First-principles data

In experiments on ReLiO4 (P-1), the volume is 14.47 Å³/atom (diffraction). With PBE, we obtain for ReLiO₄ (P1) a volume of 30.1 Å³ per atom. With PBE, we obtain for TiCr₂N₃ (Immm) a volume of 9.1 Å³ per atom. With r2SCAN+rVV10, we obtain for VRbF₆ (F-43m) a volume of 18.2 Å³ per atom. With r2SCAN+D4, we obtain for GaH₃ (P2₁/c) a volume of 14.2 Å³ per atom. Calculations on RhMgCaH₆ (F-43m) with r2SCAN yield a volume of 9.1 Å³ per atom. With PBE, we obtain for TaCaO₂N (Pmc2₁) a volume of 12.5 Å³ per atom. With r2SCAN, we obtain for Ga₂Ti (Cmcm) a volume of 15.8 Å³ per atom. Calculations on Gd2HfO4Te (P4/mmm) with PBE yield a volume of 16.3 Å³ per atom. Calculations on Fe₂RbAs₂ (I4/mmm) with r2SCAN yield a volume of 22.9 Å³ per atom. Calculations on MnNiNa₂F₆ (P2₁/c) with PBE yield a volume of 12.5 Å³ per atom. In the lab, MnNaCl3 (R-3) shows a volume of 23.36 Å³/atom (diffraction). With r2SCAN, we obtain for ilmenite-type MnNaCl₃ a volume of 23.2 Å³ per atom. Calculations on BaCdAs (C2/m) with r2SCAN yield a volume of 28.9 Å³ per atom.